{"compound": "PdSeO₃ (palladium selenite)", "space_group": "C2/m", "method": "G0W0 with the Bethe-Salpeter equation (from r²SCAN)", "calculated G0W0+BSE optical gap [eV]": 1.61, "energy of the lowest-lying direct excitonic state at the G₀W₀+BSE level [eV]": 1.61, "calculated Eb of the optical-gap exciton [eV]": 0.57, "experiment": "PdSeO3 (P21/m): optical gap = 2.71 eV (nanostructure, 2 layers, UV-vis absorption)"}
{"compound": "Cd₃S₂Te", "space_group": "Fdd2", "method": "G0W0 with the Wannier-Mott model (from r²SCAN)", "remark": "with the binding by the Wannier-Mott model", "calculated G0W0+BSE optical gap [eV]": 1.88, "energy of the lowest-lying direct excitonic state at the G₀W₀+BSE level [eV]": 1.88}
{"compound": "B₂C₂Mg", "space_group": "Pnnm", "method": "G0W0 with the Bethe-Salpeter equation (from r²SCAN)", "remark": "estimated for the indirect exciton, with the direct one at 2.62 eV", "calculated G0W0+BSE optical gap [eV]": 2.19}
{"compound": "SrAlTaO5", "space_group": "C2/c", "method": "G0W0 with the Bethe-Salpeter equation (from r²SCAN)", "remark": "estimated for the indirect exciton, with the direct one at 5.26 eV", "calculated G0W0+BSE optical gap [eV]": 5.12}
{"compound": "IrO₆Y₃", "space_group": "R3̄", "method": "G0W0 with the Bethe-Salpeter equation (from r²SCAN)", "calculated G0W0+BSE optical gap [eV]": 2.28, "energy of the lowest-lying direct excitonic state at the G₀W₀+BSE level [eV]": 2.28, "calculated Eb of the optical-gap exciton [eV]": 1.77}
{"compound": "rock-salt calcium selenide", "method": "G0W0 with the Bethe-Salpeter equation (from r²SCAN)", "remark": "estimated for the indirect exciton, with the direct one at 4.77 eV", "calculated G0W0+BSE optical gap [eV]": 3.74, "experiment": "band gap = 3.85 eV (NaCl type, single crystal, 2 K, indirect, X conduction band to Gamma valence band)"}
{"compound": "ordered Ba₀.₅Sr₀.₅O", "space_group": "R3̄m", "method": "G0W0 with the Bethe-Salpeter equation (from r²SCAN)", "calculated G0W0+BSE optical gap [eV]": 4.20, "energy of the lowest-lying direct excitonic state at the G₀W₀+BSE level [eV]": 4.20, "calculated Eb of the optical-gap exciton [eV]": 0.43}
{"compound": "benitoite-type BaO₉Si₄", "method": "G0W0 with the Bethe-Salpeter equation (from r²SCAN)", "remark": "estimated for the indirect exciton, with the direct one at 7.07 eV", "calculated G0W0+BSE optical gap [eV]": 6.85}
{"compound": "Cd₃Mg₈PbS₁₂", "space_group": "P1", "method": "G0W0 with the Bethe-Salpeter equation (from r²SCAN)", "remark": "estimated for the indirect exciton, with the direct one at 3.13 eV", "calculated G0W0+BSE optical gap [eV]": 2.80}
{"compound": "Sc₂S₃ (scandium(III) sulfide)", "space_group": "Fddd", "method": "G0W0 with the Wannier-Mott model (from r²SCAN)", "remark": "with the binding by the Wannier-Mott model", "calculated G0W0+BSE optical gap [eV]": 2.44, "energy of the lowest-lying direct excitonic state at the G₀W₀+BSE level [eV]": 2.48, "experiment": "band gap = 2.78 eV"}
{"compound": "AlNaP₂S₆", "space_group": "Fdd2", "method": "G0W0 with the Bethe-Salpeter equation (from r²SCAN)", "calculated G0W0+BSE optical gap [eV]": 3.80, "energy of the lowest-lying direct excitonic state at the G₀W₀+BSE level [eV]": 3.86, "calculated Eb of the optical-gap exciton [eV]": 0.72}
{"compound": "Al₂MoO₆", "space_group": "P4₂/mnm", "method": "G0W0 with the Bethe-Salpeter equation (from r²SCAN)", "calculated G0W0+BSE optical gap [eV]": 2.02, "energy of the lowest-lying direct excitonic state at the G₀W₀+BSE level [eV]": 2.02, "calculated Eb of the optical-gap exciton [eV]": 0.47}
{"compound": "Al₂S₅SeZn₃", "space_group": "R3", "method": "G0W0 with the Wannier-Mott model (from r²SCAN)", "remark": "with the binding by the Wannier-Mott model", "calculated G0W0+BSE optical gap [eV]": 3.84, "energy of the lowest-lying direct excitonic state at the G₀W₀+BSE level [eV]": 3.87}
{"compound": "HfV2O7", "space_group": "Pa-3", "method": "G0W0 with the Bethe-Salpeter equation (from r²SCAN)", "calculated G0W0+BSE optical gap [eV]": 3.64, "energy of the lowest-lying direct excitonic state at the G₀W₀+BSE level [eV]": 3.66, "calculated Eb of the optical-gap exciton [eV]": 1.16}
{"compound": "rhombohedral LaGaO3", "space_group": "R-3c", "method": "G0W0 with the Bethe-Salpeter equation (from r²SCAN)", "remark": "estimated for the indirect exciton, with the direct one at 5.81 eV", "calculated G0W0+BSE optical gap [eV]": 5.70, "experiment": "LaGaO3 (Pnma): band gap = 4.4 eV"}
{"compound": "GeMg₂P₄Sn", "space_group": "I4̄", "method": "G0W0 with the Wannier-Mott model (from r²SCAN)", "remark": "with the binding by the Wannier-Mott model", "calculated G0W0+BSE optical gap [eV]": 2.42, "energy of the lowest-lying direct excitonic state at the G₀W₀+BSE level [eV]": 2.42}